Calculated properties

BiIn3S4 (Cc, no. 9)
functional: r2SCAN+rVV10
ΔEf: -0.54 eV atom⁻¹

LaHg2 (P6/mmm, no. 191)
functional: r2SCAN+D4
ΔEf: -0.60 eV atom⁻¹

CaNi5 (P6/mmm, no. 191), treated as non-magnetic
functional: r2SCAN meta-GGA
ΔEf: -0.04 eV atom⁻¹

pyrite-type magnesium difluoride
functional: r2SCAN meta-GGA
ΔEf: -3.78 eV atom⁻¹
observed: MgF2 (sellaite, P42/mnm): formation enthalpy -1102 kJ/mol, or -3.807 eV/atom (298 K)

ScOsB2 (Pnma, no. 62)
functional: r2SCAN meta-GGA
ΔEf: -0.74 eV atom⁻¹

K2(N3)Br (R-3m, no. 166)
functional: HSE06 hybrid DFT
ΔEf: -0.66 eV atom⁻¹

HfZrN (Pmn2_1, no. 31)
functional: r2SCAN meta-GGA
ΔEf: -1.37 eV atom⁻¹

Pb5Bi2Te8 (P-3m1, no. 164)
functional: HSE06 hybrid DFT
ΔEf: -0.39 eV atom⁻¹

dihafnium nitride (Pnnm, no. 58)
functional: r2SCAN meta-GGA
ΔEf: -1.35 eV atom⁻¹

VPt3 (Pm-3m, no. 221)
functional: r2SCAN meta-GGA
ΔEf: -0.52 eV atom⁻¹
observed: VPt3 (I4/mmm): formation enthalpy -110 kJ/mol (direct synthesis calorimetry at 1473 K)

ZrPdAl (Amm2, no. 38)
functional: DFT (PBEsol)
ΔEf: -0.72 eV atom⁻¹

ScZrC2 (R-3m)
functional: r2SCAN meta-GGA
ΔEf: -0.66 eV atom⁻¹

Ag8Hg16In7NbSe32 (P1)
functional: r2SCAN+rVV10
ΔEf: -0.33 eV atom⁻¹

NbMnP (Pnma, no. 62)
functional: r2SCAN meta-GGA
ΔEf: -0.86 eV atom⁻¹

SrMg4In8 (I4/mmm)
functional: r2SCAN meta-GGA
ΔEf: -0.21 eV atom⁻¹

iron monoboride (Cmcm, no. 63)
functional: r2SCAN meta-GGA
ΔEf: -0.27 eV atom⁻¹
observed: FeB (Pnma): formation enthalpy -71.13 kJ/mol (298 K)